DFT results

crystal; space group; system; expt.; theory; remark; result
SrRh2Ga3; Cmcm; -; -; linear response in r2SCAN; -; electron-phonon coupling constant λ 0.37
LiMgBN2; I-4m2; -; -; r2SCANh; -; enthalpy of formation -1.08 eV/atom
CaAl2As2; R-3m; -; -; r²SCAN; -; "mass per unit volume 3.48 g/cm^3; decomposition energy ΔE_d (compound minus competing phases) 34 meV atom⁻¹; cohesive energy E_c 3.83 eV/atom"
Bi2GeO5; Cmc21; -; -; the Bethe-Salpeter equation for an X-ray absorption spectrum (on r2SCAN's bands); at one of O's 3 sites; X-ray absorption cross section at the first maximum of the oxygen K edge from the Bethe–Salpeter equation 2.13 Mb
(10-10) Hf6RuSb2 surface; P-62m; -; -; r²SCAN; -; surface energy σ 1.57 J m⁻²
(2 0 1) WSi surface; P213; -; -; r²SCAN; -; surface energy σ 2.57 J m⁻²
NbMo5; Cmmm; -; -; r²SCAN; -; "elastic shear modulus 114 GPa; E-modulus 298 GPa"
(1 1 0) CaYCo4 surface; F-43m; -; -; r²SCAN; -; work function 3.25 eV
NdPO4; P6222; (21-30) surface; -; r²SCAN; -; surface energy σ 0.76 J m⁻²
Mg2Cd3TeS4; Cm; -; -; r2SCAN+rVV10; -; magnetic moment 0.00 Bohr magnetons per atom
Mg3Rh4B2; Cmmm; -; -; r²SCAN; -; enthalpy of formation -0.40 eV/atom
CaLaPt2P2; P-3m1; -; -; Ziman's formula (on r2SCAN's electron-phonon coupling, with PBEsol's spin-orbit correction); -; (1/ρ)(dρ/dT) of the phonon-limited resistivity at 300 K in r2SCAN with any SOC correction 0.373 % per K
AuPb3; I-42m; -; volume = 26.27 Å³/atom (diffraction); r²SCAN; -; atomic volume 27.5 Å³/atom
Mg4ZnSe5; Cmc21; -; -; r²SCAN; -; calculated direct band gap 3.02 eV
cinnabar-type HgSe; -; -; -; perturbation theory (r2SCAN); -; ε_inf specified in the AMSET settings 10.1
ScGe; Cmcm; -; -; r²SCAN; -; K_0 97 GPa
Sr2O(CN2); C2/c; -; -; rev-vdW-DF2; -; magnetic moment 0.00 Bohr magnetons per atom
BeB2C2; Pmmn; -; -; HSE06; -; calculated direct band gap 1.65 eV
La4Sb2I3; P-3m1; -; -; r2SCAN+rVV10; -; K_0 29 GPa
Mg5O2(AsO4)2; P-1; -; -; r2SCAN+U; -; atomic volume 11.8 Å³/atom
Cs2LiGa3F12; R-3m; (02-21) surface; -; r²SCAN; -; surface energy σ 0.54 J m⁻²
La2Bi4O9; C2; -; -; r2SCAN+rVV10; -; K_0 87 GPa
Sc2Cu3; I4/mmm; -; -; r²SCAN; -; K_0 105 GPa
(0 1 0) Hf2Sn surface; Pnma; -; -; r2SCAN+rVV10; -; work function 4.25 eV